Simulation summary

columbite NiNb₂O₆; revTPSS; formation enthalpy -2.22 eV per atom
rock-salt LiF; r²SCAN; formation enthalpy -3.17 eV per atom [experiment: formation enthalpy = -616 kJ/mol (298.15 K)]
AuTeI (space group P2₁/c); HSE06; formation enthalpy -0.17 eV per atom
gamma′-Fe₄N; r²SCANh; formation enthalpy -0.04 eV per atom [experiment: formation enthalpy = -11.1 kJ/mol (roaldite, 298.15 K)]
HoMnO₃ (space group P6₃cm); vdW-DF2; formation enthalpy -3.03 eV per atom
tetragonal TlInSe₂ (space group I4/mcm); PBE; formation enthalpy -0.53 eV per atom
BiTeI (space group P3m1); BEEF-vdW; formation enthalpy -0.38 eV per atom [experiment: formation enthalpy = -82.58 kJ/mol (298 K, EMF data of Aliev and Babanly 2008)]
CuN3 (space group I41/a); r²SCAN+D4; formation enthalpy 0.57 eV per atom [experiment: formation enthalpy = 281 kJ/mol]
ReCl3 (space group R-3m); revPBE+D3; formation enthalpy -0.72 eV per atom [experiment: formation enthalpy = -264 kJ/mol (298 K)]
Na₂ZnGe₂Se₆ (space group I4/mcm); PBEsol; formation enthalpy -0.59 eV per atom
rock-salt LuN; rev-vdW-DF2; formation enthalpy -1.97 eV per atom [experiment: formation enthalpy = -339 kJ/mol (rock salt)]
FeBr2 (space group P-3m1); PBE+U; formation enthalpy -0.76 eV per atom [experiment: formation enthalpy = -249.8 kJ/mol (298 K)]
NaCl-type ThS; BLYP; formation enthalpy -1.79 eV per atom [experiment: formation enthalpy = -418.7 kJ/mol (face-centred cubic)]
Cr₅Si₃ (space group I4/mcm); PBE+D3; formation enthalpy -0.39 eV per atom [experiment: formation enthalpy = -279.6 kJ/mol, or -0.36223 eV/atom (298.15 K)]
demicheleite-(Br) (BiSBr) (space group Pnma); PBE+D3; formation enthalpy -0.60 eV per atom [experiment: formation enthalpy = -168 kJ/mol (give or take 0.02, at 298 K, from decomposition pressures)]
zinc-blende GaP (space group F-43m); B3LYP; formation enthalpy -0.55 eV per atom [experiment: formation enthalpy = -24.4 kcal/mol (sphalerite, 298 K, dissociation pressure)]
B2 RuAl (space group Pm3̄m); r²SCAN+D4; formation enthalpy -0.72 eV per atom [experiment: formation enthalpy = -120 kJ/mol]
CoGa₃ (space group P4₂/mnm); B3LYP; formation enthalpy -0.10 eV per atom [experiment: formation enthalpy = -117.6 kJ/mol (powder, 298 K, direct synthesis calorimetry)]
willemite (Zn₂SiO₄); revPBE; formation enthalpy -1.91 eV per atom [experiment: formation enthalpy = -1643.1 kJ/mol (298 K)]
D022 TaAl3 (space group I4/mmm); RPBE; formation enthalpy -0.31 eV per atom [experiment: formation enthalpy = -95.3 kJ/mol (298 K, Knudsen effusion mass spectrometry)]
BeAl6O10 (space group P21/c); optB88-vdW; formation enthalpy -3.31 eV per atom [experiment: BeAl6O10 (phase not stated): formation enthalpy = -5624 kJ/mol, or -3.4288 eV/atom (298 K)]
rock-salt VO (space group Fm-3m); MS2; formation enthalpy -2.15 eV per atom [experiment: formation enthalpy = -431 kJ/mol (NaCl type)]
K₃NaSn₃Se₈ (space group P4/nbm); rVV10; formation enthalpy -0.77 eV per atom
V4O7 (space group P-1); vdW-DF2; formation enthalpy -2.67 eV per atom [experiment: formation enthalpy = -631 kcal/mol (298 K)]